Computed values

## monoclinic Ni₅Ge (nickel germanide) in No. 12
HISS results
calculated bandgap: 0.00 eV

## W6Ag in R-3, (10-11) surface, 7.8 Å film
HSE06 results
remark: doubtful: it includes the strain energy of another functional's geometry
specific surface energy: 3.46 J m-2

## orthorhombic Y₂Ir₄RhB₄ (yttrium iridium rhodium boride) in No. 69, V_Y⁰ center, 33-atom supercell, elemental reference states
HSE06 results
remark: doubtful: it includes the strain energy of another functional's geometry
E_form: 3.37 eV

## tetragonal Ag₁₅In₄Sb (silver indium antimonide) in No. 123, V_In⁰ center (site 2 of 2), 40-atom supercell, elemental reference states
MS-B86bl results
remark: doubtful: it includes the strain energy of another functional's geometry
E_form: 1.04 eV

## cubic Ba₂TiPbO₆ (barium titanium lead oxide) in No. 225, N_O center, sublattice concentration 1/18
LDA+U results
M_tot per cell: 1 Bohr magnetons
highest spin moment of any atom: 0.692 Bohr magnetons

## trigonal Zr₂VCN₂ in No. 156, Mn_V center, sublattice concentration 1/4
r2SCAN results
average DOS within approximately ±0.4 eV of the Fermi level: 0.281 states/eV per atom
spin polarization ratio near the Fermi energy: -0.36 %
M_tot per cell: 4.499 Bohr magnetons
highest spin moment of any atom: 3.047 Bohr magnetons

## Cu2SnS2Se in Cmc21
PBEsol results
volume: 20.6 Å^3/atom

## tetragonal ordered Hg₀.₂Zn₀.₈S in No. 82, Hᵢ⁰ center, 30-atom supercell, elemental reference states
r2SCAN+D4 results
E_form: 1.91 eV

## orthorhombic Sc-Cu-Zn compound Sc₆Cu₅Zn(010) slab in No. 65, 13.7 Å slab
SG4 results
remark: doubtful: it includes the strain energy of another functional's geometry
specific surface energy: 1.46 J m-2

## monoclinic Pd-Au-Cu-Sn compound Pd₃AuCu₂Sn₈ in No. 6
HSE12s results
calculated bandgap: 0.00 eV

## monoclinic In₄GaAl₃P₈ (indium gallium aluminum phosphide) in No. 6, B_Al center (site 3 of 3), sublattice concentration 1/6
HISS results
calculated widest DOS gap near the Fermi level EF: 1.720 eV
calculated HOMO-LUMO energy gap ΔEHL: 1.720 eV

## tetragonal Ni₄Si (nickel silicide) in No. 87
PBEsol results
average DOS within approximately ±0.4 eV of the Fermi level: 1.165 states/eV per atom

## rhombohedral Mg₄Ta₃TiN₈ (magnesium tantalum titanium nitride) in No. 166, V_Mg⁰ center (site 1 of 2), 32-atom simulation cell
HSE06 results
average DOS within approximately ±0.4 eV of the Fermi level: 0.188 states/eV per atom

## Mg2NbRh4In in P4/mmm, neutral In-on-Nb antisite, 32-atom cell
PBEsol results
average DOS within approximately ±0.4 eV of the Fermi level: 0.273 states/eV per atom

## tetragonal Mg₂Pt₆B (magnesium platinum boride) in No. 123, Ptᵢ⁰ center, 36-atom supercell, elemental reference states
r2SCAN results
E_form: 2.07 eV

## HgMg2Zn2SeTe4 in Cm
r2SCAN results
remark: doubtful: it includes the strain energy of another functional's geometry
ΔHf: -0.71 eV/atom

## δ-AuSn in No. 194
PBEsol results
volume: 22.6 Å^3/atom
measured: volume = 22.35 Å³/atom (diffraction)

## tetragonal BaMnRuP₂ (barium manganese ruthenium phosphide) in No. 119
rMS-RPBEl results
calculated bandgap: 0.00 eV

## tetragonal Mn₂CrCGe in No. 140
vdW-DF results
net spin moment: 0.75 μB per atom

## hexagonal Eu-Cd-Sn compound EuCdSn(101̄0) slab in No. 186, 8.5 Å slab
PBEsol results
spin polarization ratio near the Fermi energy: 75.94 %
highest spin moment of any atom: 6.902 Bohr magnetons

## K3Au3As2 in R-3m
PET-OMat-S (machine-learned potential) results
arithmetic mean of the Voigt and Reuss shear moduli: 5.20 GPa
modulus of elasticity (Hill average): 14.32 GPa
elastic stiffness coefficient c11: 25.86 GPa
elastic stiffness coefficient c12: 8.59 GPa
elastic stiffness coefficient c13: 19.34 GPa
elastic stiffness coefficient c33: 49.61 GPa

## hexagonal Sc₆Sn₂Si (scandium tin silicide) in No. 189
PBEsol results
lowest zone-centre optic mode frequency (negative when imaginary): 91.70 1/cm

## orthorhombic La-Ir-Pt-Ga compound LaIrPtGa₂ in No. 67, Sn_Ga center (5-fold site), sublattice concentration 1/12
MS-B86bl results
average DOS within approximately ±0.4 eV of the Fermi level: 0.520 states/eV per atom

## trigonal W₂MoSe₂Te₄ in No. 156, V_W⁰ center (next to 6 Se), 36-atom simulation cell
r2SCAN+rVV10 results
remark: doubtful: the moment doesn't fit the electron count, so bands are partly filled on this k-mesh
M_tot per cell: 1.558 Bohr magnetons
highest spin moment of any atom: 0.323 Bohr magnetons

## Cd5SSe3Te in R3m
HSE06 results
ΔHf: -0.72 eV/atom

## orthorhombic TiVO₄ (titanium vanadium oxide) in No. 51, (100) facet, 5.7 Å slab
r2SCAN+D3(BJ)-ATM results
electron work function: 4.83 eV

## MgCdO2 in Pmmn, (001) surface, 12.8 Å film
HISS results
calculated smallest valence-to-conduction band gap at the same k-point: 2.700 eV

## NaBGeO4 in I-4, (100) surface, 4.8 Å film
HSEsol+SOC results
calculated smallest valence-to-conduction band gap at the same k-point: 6.013 eV

## rhombohedral HfZr₂S₆ (hafnium zirconium sulfide) in No. 148, Ta_Hf center, sublattice concentration 1/4
r2SCAN+D3(BJ) results
remark: doubtful
energy of substitution: 2.26 eV

## tetragonal BeZnSn₂As₄ (beryllium zinc tin arsenide) in No. 82, (100) facet, 8.6 Å slab
PBEsol results
E_vac − E_VBM: 4.72 eV

## Pt6AuCu5 in Immm
PBEsol results
ΘD (elastic): 267.6 K

## trigonal Sc-Rh-Pd-Ga compound Sc₃Rh₂PdGa₃ in No. 157, Rh_Ga⁰ center, 27-atom supercell, elemental reference states
optB88-vdW results
remark: doubtful: it includes the strain energy of another functional's geometry
E_form: 0.45 eV